r2SCAN meta-GGA predicts that cubic magnesium germanide has an orientation-averaged shear modulus G of 50.3 GPa, an isotropic Young's modulus of 116 GPa, an elastic constant C11 of 126 GPa, an elastic constant C12 of 22.1 GPa, an elastic constant C13 of 22.1 GPa and an elastic constant C33 of 126 GPa. Experiment gives it a shear modulus of 46.8 GPa (Voigt average from measured stiffnesses), a C11 of 118 GPa (single crystal, 298 K, adiabatic) and a C12 of 23 GPa (single crystal, 298 K, adiabatic).

vdW-DF3-opt2 predicts that monoclinic Ba3Se9Ta2 (P21/c) has a cell length a of 7.312 Å, a cell parameter along the b axis of 12.340 Å, a c-axis lattice parameter of 17.531 Å and a β angle of 97.35 deg. Measurements on it find a = 7.358, b = 12.374, c = 17.593 Å (monoclinic Ba3TM2Se9 type, 273 K, single-crystal XRD, on the paper's own axes).